First-principles data

Compound & Symmetry & System & Functional & Remark & Result & measured \\
\hline
Ba2Ca5 & C2/m & (100) surface, 6.6 Å film & DFT (LDA) & doubtful: it includes the strain energy of another functional's geometry & surface energy γ 0.69 J/m2 & - \\
trigonal C4Si3Ti & P3m1 & substitutional N impurity at the C site (site 4 of 4), 1 in 16 & PET-OMat-S (machine-learned potential) & - & substitutional energy -2.02 eV & - \\
AgCuAl6 & P4/mmm & Zn substituting for Cu, 1 in 4 & DFT-PBE & - & near-Fermi-level density of states (DOS, window half-width ≈ 0.4 eV) 0.345 states/eV per atom & - \\
GaSe (gallium monoselenide) & - & two-dimensional crystal, under -0.8% of biaxial strain in its plane & DFT-PBEsol & - & valence band maximum below the vacuum level 5.92 eV & - \\
orthorhombic strontium dihydride(001) surface & - & 7.2 Å film & rSCAN & - & electron affinity χ 1.23 eV & - \\
hexagonal N5Nb3Ta2 & P-6m2 & neutral Nb vacancy (site 2 of 2), 40-atom cell & vdW-DF2 & - & near-Fermi-level density of states (DOS, window half-width ≈ 0.4 eV) 0.226 states/eV per atom & - \\
Cd2SSe & P3m1 & (11-20) surface, 8.6 Å film & HSEsol & - & theoretical E_g 2.54 eV & - \\
monoclinic cobalt monogermanide & C2/m & - & DFT (r2SCAN) & - & theoretical E_g 0.00 eV & CoGe (P213): band gap 0 eV (metallic, no gap) \\
wurtzite indium monoantimonide(11-20) surface & - & 7.0 Å film & PW91 & - & theoretical E_g 0.77 eV & bulk InSb (zincblende, F-43m): band gap 0.18 eV (298 K) \\
InN (indium mononitride) & - & slab cut parallel to the (110) plane, about 11 Å thick & PBE0@PBE & - & theoretical E_g 1.41 eV & - \\
TiCrP & P-62m & (10-10) surface, 5.5 Å film & DFT (LDA) & doubtful & workfunction 3.91 eV & - \\
Bi2NbVO8 & I-4m2 & - & DFT-PBEsol & - & theoretical E_g 2.53 eV & - \\
monoclinic GeO6Si2 & C2 & - & DFT-PBEsol & - & theoretical largest gap near E_F 4.805 eV; theoretical electronic gap between occupied and empty levels 4.805 eV & - \\
tetragonal SiSn3 & P-4m2 & - & GFN1-xTB (tight binding) & - & mixing enthalpy (reference states: Si and Sn, both in space group Fd-3m) 84.35 meV atom⁻¹ & - \\
trigonal AlGaIn2Te4 & P3m1 & - & MACE-MPA-0+D3(BJ) (machine-learned potential) & - & polycrystalline shear modulus in the Voigt-Reuss-Hill approximation 12.06 GPa; polycrystalline Young's modulus (Hill) 30.75 GPa; ω_max(Γ) of the simulation cell 331.3 cm⁻¹; mixing energy relative to InGaTe2 and InAlTe2 in the P-6m2 structure -3.012 meV atom⁻¹; Poisson's ratio (Hill) 0.275 & - \\
triclinic Br6Cl2HfZr & P1 & - & PBE0 & - & theoretical E_g 4.72 eV & - \\
fcc titanium(111) surface & - & 14.2 Å film & DFT (LDA) & doubtful: it includes the strain energy of another functional's geometry & surface energy γ 2.04 J/m2 & Ti (P63/mmc): mean surface energy 1.7 J/m² \\
Y3GaO6 & R3 & - & DFT-PBEsol & - & average electron effective mass 0.44 m_e & - \\
trigonal AlAs2Ga2P(11-20) surface & P3m1 & 4.0 Å film & DFT-PBEsol & - & valence band maximum below the vacuum level 5.47 eV & - \\
monoclinic Cd2HgMg2Se4Te & C2 & - & vdW-DF-cx & - & reciprocal of the direction-averaged inverse hole effective mass 0.276 m_e & - \\
hexagonal InSc2(11-20) surface & P63/mmc & 7.6 Å film & DFT-PBEsol & - & near-Fermi-level density of states (DOS, window half-width ≈ 0.2 eV) 1.431 states/eV per atom & - \\
wurtzite boron monophosphide(10-10) surface & - & 11.1 Å film & HSEsol & - & theoretical minimum direct energy gap 2.269 eV & BP (F-43m): smallest direct gap 4.25 eV (film, photo- and electroreflectance) \\
alpha-BeCl2 & Ibam & Te substituting for Cl, 5% Te & r²SCAN+D3(BJ) & - & total spin magnetic moment of the cell 1 μB; maximum local spin moment 0.490 μB & - \\
hcp cobalt metal & P63/mmc & - & DFT-PBEsol & - & magnetization M 1.61 μ_B/atom & saturation moment per atom 1.72 μB (single crystal, Magnetization curves down to 2.4 K) \\
TaSnS4 & P2/m & sheet, 1 layer & PET-OMat-S (machine-learned potential) & doubtful: it includes the strain energy of another functional's geometry & E_form -0.69 eV per atom & - \\
cubic Li3As (trilithium arsenide) & Pm-3m & (111) facet, 11.4 Å film & DFT (r2SCAN) & - & workfunction 3.82 eV & - \\
ZrTiO4 & P2/c & (001) surface, 5.2 Å film & DFT-PBE & - & surface energy γ 0.93 J/m2 & - \\
SnGe4STe4 & R3m & - & DFT-PBE & - & E_form -0.15 eV per atom & - \\
FeAl (iron monoaluminide) & - & slab cut parallel to the (110) plane, about 8 Å thick, with Ti for the outermost Al & DFT-PBEsol & - & workfunction 4.92 eV & - \\
rhombohedral Bi2GeTe4 & R-3m & substitutional I impurity at the Te site (3-fold site), 1 in 16 & rev-vdW-DF2 & - & unit-cell parameter a 4.402 Å; lattice constant c 41.16 Å; mean dopant-site bond length (CN = 3) 3.249 Å; volumetric strain based on volume per atom 1.253 % & - \\
rhombohedral InGaZnO4 (indium gallium zinc oxide) & R3m & neutral Ga on the In site, 28-atom cell, from the pure elements & WC & doubtful: it includes the strain energy of another functional's geometry & ΔE_f -0.35 eV & - \\
cubic Bi3SbY4 & Pm-3m & neutral Sb on the Bi site, 32-atom cell, from the pure elements & DFT-PBE & - & ΔE_f -0.52 eV & - \\